Calculated properties

In experiments on As4O6 (Fd-3m), the band gap is 4.0 eV (senarmontite type) and the density is 3.85 g/cm³ (octahedral, single crystal). According to HSE06, arsenic trioxide in Fd-3m has a theoretical smallest direct gap of 5.47 eV, a crystal density of 3.29 g/cm^3 and a formation energy with respect to competing phases of -105 meV atom⁻¹.

According to r2SCAN+U, Y5V2O12 in P-1 has a bulk modulus of 159 GPa.

At the phonons alone in r2SCAN, at 300 K level, Tm4GaS2 in Cmcm shows an electron λ_mfp (300 K, r2SCAN) of 2.9 nm.

In experiments on Ni2TiIn (Fm-3m), the formation enthalpy is -114 kJ/mol (by high-temperature direct reaction calorimetry). According to r2SCAN, Ni2TiIn in Fm-3m has a ΔH_f of -0.37 eV/atom.

According to Boltzmann equation in r2SCAN+U, Mn2TiO4 in Pnma has a relative contribution of phonon coherences to the lattice thermal conductivity at 300 K (BTE, r2SCAN+U) of 27.00 % and a mean fractional linewidth ⟨Γ/ω⟩ at T = 300 K from the r2SCAN+U phonon Boltzmann equation of 5.30 %.

At the r2SCAN+rVV10 level, Nd2CF2(0001) in P-3m1 shows a surface formation energy of 0.56 J m⁻².

At the r2SCAN level, Ga2Fe8Ge in C2/m shows a crystal density of 8.04 g/cm^3, a formation energy with respect to competing phases of 44 meV atom⁻¹, a cohesion energy of 4.33 eV/atom and a Fermi-level density of states of 0.48 per eV per atom.

According to r2SCAN, MnCsH3 in P63/mmc has a site magnetic moment (max.) of 3.57 μB, a magnetization of 0.00 T and an energy of the lowest non-ferromagnetic order relative to the ferromagnetic state of -66 meV per magnetic atom.

At the r2SCAN+rVV10 level, Ba3Cd2P4 in C2/m (remark: without scattering by electrons) shows a κ_ph,a (300 K, r2SCAN BTE) of 2.22 W/(m·K), a κ_lat,b (300 K, BTE, r2SCAN) of 2.96 W/(m·K), a c-axis lattice thermal conductivity at 300 K from the Boltzmann transport equation with r2SCAN of 1.97 W/(m·K), an isotope-pure κ_ph at T = 300 K, averaged over directions (BTE, r2SCAN) of 2.42 W/(m·K) and a maximum directional lattice thermal conductivity at 300 K from the Boltzmann transport equation with r2SCAN of 2.96 W/(m·K).

According to r2SCAN, from the Fermi surface, MoNb2Ti3 in P21/m has a directionally averaged Drude plasma energy of 3.53 eV.

At the r2SCAN level, the (210) surface of Ca2GaSbN4 in Pmn21 shows a surface formation energy of 1.07 J m⁻².

According to r2SCAN+rVV10, Cu2SiTe2Se in Cc has a theoretical band-gap energy of 0.26 eV.

According to r2SCAN+rVV10, ordered GeSe0.5S0.5(103) in P21/m has a surface formation energy of 0.33 J m⁻².

At the HSE06 level, lithium aluminum telluride in I-42d shows an atomic volume of 30.0 Å^3/atom.

At the r2SCAN level, AlMn6LuGe5 in P6mm shows a ΔH_f of -0.27 eV/atom.

At the HSE06 level, ordered AgGa0.5Al0.5Te2 in I-4 shows a net spin moment of 0.00 Bohr magnetons per atom.

At the r2SCAN level, Y5GeS4 in I4/m shows a Drude plasma frequency calculated with r2SCAN of 4.99 eV, a r2SCAN resistivity of a square wire of width 8 nm at 300 K of 34.1 μΩ cm, an electrical resistivity due to phonon scattering at 77 K, calculated with Ziman's formula and the r2SCAN functional of 3.25 μΩ cm, an electron transport lifetime τ_tr at 300 K (Drude model, r2SCAN) of 8.9 fs, a temperature coefficient of resistivity (TCR) due to electron-phonon scattering at 300 K, calculated with r2SCAN of 0.367 % per K and a r2SCAN electrical resistivity anisotropy ratio (max/min) of 1.08.

According to r2SCAN+rVV10, ZnEr2Ge4(113) in Amm2 has a surface formation energy of 0.91 J m⁻².

At the r2SCAN level, InAgTeS in I212121 shows an atomic volume of 28.9 Å^3/atom.

At the HSE06 level, AuLaO2 in R-3m shows a theoretical smallest direct gap of 3.84 eV, a theoretical band gap with SOC of 3.46 eV, a crystal density of 7.90 g/cm^3 and a formation energy with respect to competing phases of 26 meV atom⁻¹.

According to r2SCAN+rVV10, OsTaTe4 in Pmn21 has a net spin moment of 0.00 Bohr magnetons per atom.

When CuFe2Ge2 (Pmma) is measured, the volume is 13.39 Å³/atom (diffraction). At the r2SCAN level, CuFe2Ge2 in Pnma shows an atomic volume of 13.7 Å^3/atom.

According to r2SCAN+rVV10, AlHg2CuS4 in I-4 has a maximum directional lattice thermal conductivity at 300 K from the Boltzmann transport equation with r2SCAN of 0.76 W/(m·K).

At the r2SCAN level, molybdenum triboride(10-12) in R-3m shows a surface formation energy of 3.06 J m⁻².